Calculated properties

According to PET-MAD-S 1.6 (machine-learned potential), Al3Y3AgCuCd in P-6 has a lowest optical phonon at the zone centre (negative if imaginary) of 92.36 cm⁻¹.
At the HSE06 hybrid DFT level, orthorhombic Ni-Ru-Al compound NiRuAl₃ in Cmmm, No. 65 shows a density of states within about 0.4 eV of the Fermi level of 0.346 states/eV per atom.
According to HSE06 hybrid DFT, rhombohedral ordered In₀.₇₅Al₀.₂₅P in R3̄m, No. 166 (under uniaxial strain of +1.5% in the [0001] direction) has a theoretical band gap of 0.00 eV. In the lab, In0.75Al0.25P (alloy, P63mc) shows a band gap of 2.05 eV (nanostructure, 300 K, cathodoluminescence).
At the LDA+U level, monoclinic bismuth chromium chloride (BiCrCl₆) in C2, No. 5 (↑↑↓ spin order) shows a theoretical band gap of 1.59 eV.